Ti2CrCN2 (P-3m1, No. 164) by PET-OMat-S (machine-learned potential) → volume 9.5 A^3/atom
MgSnO2 (P4mm) by r2SCAN+D3(BJ) → volume 17.3 A^3/atom
Ti2Ru4PtAl3 (R3m, No. 160), +1.5% uniaxial strain along [0001] by PET-OMat-S (machine-learned potential) → volume 14.2 A^3/atom
BaPbZr2O6 (Pmm2, No. 25) by DFT (PBEsol) → volume 14.6 A^3/atom
AuPdNi2 (I-4m2) by DFT (PBEsol) → volume 13.2 A^3/atom
MgCdS2 (P4/mmm, No. 123) by DFT (PBEsol) → volume 18.7 A^3/atom
W4AlN5 (I4/m, No. 87), at 3 GPa by DFT (r2SCAN) → volume 9.8 A^3/atom
WMoCo6 (P-6m2), at 10 GPa by EAM (force field) → volume 11.6 A^3/atom
wurtzite ZnSe (P63mc), +1% biaxial strain in the (0001) plane by DFT (PBEsol) → volume 22.7 A^3/atom; vs experiment: unstrained ZnSe (P63mc): volume 22.39 Å³/atom (diffraction)
AlB3P4 (Imm2, No. 44) by PBE+D3(BJ) → volume 17.0 A^3/atom
3R-WS2 (R3m, No. 160), +2% biaxial strain in the (10-10) plane by optB88-vdW → volume 18.9 A^3/atom; vs experiment: unstrained WS2 (R3m): volume 17.74 Å³/atom (diffraction)
YScPb (I4/mmm, No. 139), -2.25% biaxial strain in the (001) plane by DFT (r2SCAN) → volume 26.3 A^3/atom
HfTiWC (P-6m2, No. 187) by MACE-MPA-0 (machine-learned potential) → volume 15.0 A^3/atom
CsInCl4 (P4_2/nmc, No. 137), at 2 GPa by SevenNet-l3i5+D3(BJ) (machine-learned potential) → volume 32.5 A^3/atom
L12 Ni3Ga by RPBE → volume 11.8 A^3/atom
BiSbTe3 (R3m) by r2SCAN+rVV10 → volume 34.0 A^3/atom
W2GeSi3 (Amm2, No. 38), -3% biaxial strain in the (100) plane by PET-OMAD-S (machine-learned potential) → volume 13.1 A^3/atom
Fe2AsBr (P3m1, No. 156), at 4 GPa by rVV10 → volume 18.7 A^3/atom
NiPd2In (F-43m, No. 216) by DFT (PBEsol) → volume 14.7 A^3/atom
TaNbRu2 (I4/mmm, No. 139), at 5 GPa by DFT (PBE) → volume 15.7 A^3/atom
alpha-GaAsO4, -1% biaxial strain in the (0001) plane by DFT (PBE) → volume 14.5 A^3/atom; vs experiment: unstrained GaAsO4 (P3121): volume 13.61 Å³/atom (173 K, diffraction)
LiPtIn2 (Fm-3m, No. 225) by optB86b-vdW → volume 17.8 A^3/atom
PtPd5Si3 (Amm2), +2.25% uniaxial strain along [001] by SevenNet-0 (machine-learned potential) → volume 14.7 A^3/atom
Hf2GeSiO8 (Cmmm, No. 65) by DFT (PBEsol) → volume 10.5 A^3/atom